Computed values

monoclinic Sc6Sb2PS3 in C2/m, No. 12 by PBEsol => density of states within about 0.4 eV of the Fermi energy 0.416 states/eV per atom, modulus of rigidity (Hill average) 53.81 GPa, Young's modulus (Voigt–Reuss–Hill average) 134.4 GPa, VRH Poisson's ratio 0.249, longitudinal wave velocity of the polycrystalline aggregate 5.967 km/s, transverse elastic wave velocity in the polycrystal 3.451 km/s
rhombohedral dititanium nitride (Ti2N) in R-3m, No. 166, on the lattice of Mo2N by HISS => calculated band gap 0.0 eV
orthorhombic Zr3Ga5 in Pmmm, No. 47, on the lattice of Ti3Ga5 by HSE12 => density of states within about 0.2 eV of the Fermi energy 0.288 states/eV per atom
PbGe3Te8 in P422 by HSE06 => volume per atom 29 Å3/atom
trigonal Ca2CdO3 in P-3m1, No. 164, on the lattice of Ca2MgO3 by PBEsol => lowest ω_opt(Γ) (< 0 if imaginary) 129.3 1/cm, average high-frequency dielectric constant 4.367, polarization-averaged long-wavelength refractive index 2.090, refractive index difference n_e − n_o -0.021
CuSnBi in P63mc, at 2 GPa by HSE06 (remark: doubtful: it relaxed to a cell whose proportions differ from the given one's by over 8%) => density of states within about 0.2 eV of the Fermi energy 0.344 states/eV per atom
cubic perovskite SrFeO3 in Pm-3m by HSE12 => calculated band gap 0.0 eV [experimental value: SrFeO3 (Pm-3m): band gap = 0.0 eV (film, ellipsometry)]
hexagonal KGaSn in P6_3/mmc, No. 194 by r²SCAN+D3(BJ) => volume per atom 32 Å3/atom